DFT results

Q: What does r2SCAN meta-GGA give for MgHgS2 (R3m) (+1.5% biaxial strain in the (0001) plane) (remark: without LO-TO splitting)?
A: The highest optical phonon frequency at Γ is 328 cm⁻¹.

Task: estimate the DFT-LDA result for Pb2ZrHfO6 (P4mm).
Answer: electron effective mass 0.32 m₀

Q: What does optB86b-vdW give for trigonal GeSSe (No. 156) (uniaxial strain ε = +2% along [11-20])?
A: The density of states within about 0.2 eV of the Fermi energy is 0.214 states/eV per atom.

Task: estimate the DFT-LDA result for rhombohedral SnGe₄S₂Se₃ (No. 160).
Answer: V/N 21.2 Å³/atom

Task: estimate the PBE+D3(BJ) result for W4SeTe7 (Pm) (-3% biaxial strain in the (001) plane) (remark: doubtful: the average over energy may be far from the value at the Fermi level itself, and can even change the other way).
Answer: density of states within about 0.4 eV of the Fermi energy 0.272 states/eV per atom

Q: What does MACE-MPA-0 (machine-learned potential) give for orthorhombic IrNiSi (No. 38)?
A: The G_Hill is 50.06 GPa and the Young's modulus E in the Hill approximation is 139.2 GPa.

Q: What does HSE06@PBE give for tetragonal SZO (uniaxially strained by +1.6% along [001], zero transverse strain)?
A: The calculated lowest direct band-gap energy E_dir is 5.492 eV.

Task: estimate the MACE-MPA-0 (machine-learned potential) result for tetragonal Ag₃In₂Sn (No. 123) (uniaxial strain ε = +0.75% along [100]).
Answer: V/N 21.7 Å³/atom

Task: estimate the r2SCAN meta-GGA result for hexagonal HfTaNb₂N₄ (No. 187) (ordered, space group P-6m2, 20% unlike pairs).
Answer: density of states within about 0.4 eV of the Fermi energy 0.254 states/eV per atom and ΔE relative to the P-6m2 ordered structure (40% unlike pairs) -0.841 meV/atom

Q: What does PET-OMat-S (machine-learned potential) give for monoclinic Sn₂Si₄C₅Ge (No. 6)?
A: The Debye temperature (elastic) is 626.0 K.

Task: estimate the PBE+D3(BJ) result for trigonal InGa₃Te₂Se₂ (No. 156) (biaxially strained by -0.8% in the (0001) plane).
Answer: lowest optical-branch frequency at the BZ center (negative for an imaginary mode) 18.14 cm⁻¹

Q: What does AM05 give for tetragonal ThNi₂Ge₂ (No. 139) (biaxially strained by +1.5% in the (001) plane)?
A: The V/N is 16.7 Å³/atom.

Task: estimate the PBEsol+D3(BJ) result for cubic lanthanum hexaboride (No. 221) (uniaxial strain ε = -0.75% along [001]).
Answer: V/N 9.8 Å³/atom
Experimentally, unstrained LaB6 (Pm-3m) has a volume of 10.26 Å³/atom (diffraction).

Task: estimate the DFT (PBE) result for hexagonal Au₈In₃Bi (No. 187).
Answer: heat of formation -0.03 eV per atom

Q: What does BLYP give for orthorhombic HfTi₃Si₂Ge₂ (No. 25)?
A: The heat of formation is -0.28 eV per atom.

Task: estimate the DFT-LDA result for orthorhombic BaSrAs (No. 44) (remark: doubtful: it includes the strain energy of another functional's geometry).
Answer: heat of formation -0.96 eV per atom

Task: estimate the DFT-LDA result for 4H-silicon carbide (biaxially strained by -1.5% in the (0001) plane).
Answer: strain energy 9.463 meV/atom and average of the two in-plane principal stresses (tension taken as positive) -9.875 GPa

Q: What does DFT (PBEsol) give for tetragonal HfZrN₂ (No. 123) (biaxially strained by -3% in the (001) plane)?
A: The density of states within about 0.2 eV of the Fermi energy is 0.292 states/eV per atom, the mean Fermi velocity ⟨v_F⟩ is 10.30 10⁵ m/s, the strain energy is 49.10 meV/atom and the average of the two in-plane principal stresses (tension taken as positive) is -24.25 GPa.

Q: What does DFT (PBE) give for rhombohedral GaBAs₂ (No. 160) (lattice fixed to that of GaBP₂) (remark: without LO-TO splitting)?
A: The highest optical phonon frequency at Γ is 711 cm⁻¹.

Q: What does PBE0 give for trigonal Cu₂InGaO₄ (No. 164) (biaxially strained by +2.4% in the (0001) plane)?
A: The calculated lowest direct band-gap energy E_dir is 3.413 eV.

Q: What does EAM (force field) give for B2 nickel monoaluminide (No. 221) ((110) plane strained biaxially by +1.6%, remaining dimensions unchanged) (remark: without LO-TO splitting)?
A: The highest optical phonon frequency at Γ is 315 cm⁻¹.

Q: What does MACE-MPA-0 (machine-learned potential) give for cubic titanium(IV) sulfide (biaxially strained by +0.75% in the (001) plane)?
A: The V/N is 20.2 Å³/atom.
In experiments on unstrained TiS2 (C2/m), the volume is 39.12 Å³/atom (diffraction).

Q: What does DFT (PBE) give for monoclinic tantala (No. 12) (remark: doubtful)?
A: The directional harmonic mean hole mass ⟨1/m_h*⟩⁻¹ is 1.298 m₀.

Q: What does DFT (PBEsol) give for rhombohedral IrCo₃GeSi₃ (No. 146) (uniaxial strain ε = +2% along [11-20])?
A: The V/N is 11.7 Å³/atom.